When antimony arsenide (R3m, #160) is calculated with HSEsol, the formation energy from the elements is -0.01 eV per atom.
We ran GGA-PBE on lacunar spinel GaV4Se8 (F-43m) and found that its formation energy from the elements is -0.73 eV per atom.
Experiment gives NiI2 (R-3m) a formation enthalpy of -96.65 kJ/mol (298 K). We ran BLYP on CdCl2-type nickel iodide (R-3m, #166) (remark: it relaxed far from the starting structure) and found that its formation energy from the elements is -0.13 eV per atom.
In the lab, ZnSnAs2 (I-42d) shows a formation enthalpy of -58.6 kJ/mol, or -0.152 eV/atom. When chalcopyrite zinc tin arsenide (I-42d, #122) is calculated with OFR2, the formation energy from the elements is -0.22 eV per atom.
We ran SCAN on sulvanite-type copper niobium sulfide and found that its formation energy from the elements is -0.70 eV per atom.
We ran r2SCANh on sodalite-type WAl₆Ca₄O₁₆ (I-43m, #217) and found that its formation energy from the elements is -3.19 eV per atom.
We ran r²SCAN on thallium bismuth sulfide (R-3m, #166) and found that its formation energy from the elements is -0.49 eV per atom.
Measurements on CoTiO3 (R-3) find a formation enthalpy of -1207 kJ/mol (298 K). We ran GGA-PBE on ilmenite cobalt titanate and found that its formation energy from the elements is -2.08 eV per atom.
We ran rVV10 on AuAgTe₄ (P2/c, #13) and found that its formation energy from the elements is -0.05 eV per atom.
When cesium hexafluorohafnate (P-3m1, #164) is calculated with HSE06, corrected for spin-orbit coupling, the formation energy from the elements is -3.58 eV per atom.
In the lab, Pd3Ta (I4/mmm) shows a formation enthalpy of -144.4 kJ/mol (direct synthesis calorimetry at 1473 K). When D022 Pd₃Ta is calculated with PET-OMATPES (a learned potential that was trained on r2SCAN), at its own relaxed structure and not DFT's, the formation energy from the elements is -0.48 eV per atom.
In the lab, Cd3P2 (P42/nmc) shows a formation enthalpy of -113 kJ/mol (298 K). We ran r2SCAN+D4 on α-Cd3P2 (P42/nmc) and found that its formation energy from the elements is -0.14 eV per atom.
When ZrS2 (P-3m1) is measured, the formation enthalpy is -577.4 kJ/mol, or -1.995 eV/atom (hexagonal, 298 K). We ran rVV10 on 1T-ZrS2 (P-3m1) and found that its formation energy from the elements is -1.61 eV per atom.
We ran optB86b-vdW on KSi₂P₃ (C2/c, #15) and found that its formation energy from the elements is -0.39 eV per atom.
Experiment gives KCN (Fm-3m) a formation enthalpy of -113 kJ/mol, or -0.39 eV/atom (298 K). When KCN (Pmmn) is calculated with BEEF-vdW, the formation energy from the elements is -0.40 eV per atom.
We ran RPBE on Th₂Cu₃K₃S₇ (Cmcm, #63) and found that its formation energy from the elements is -1.29 eV per atom.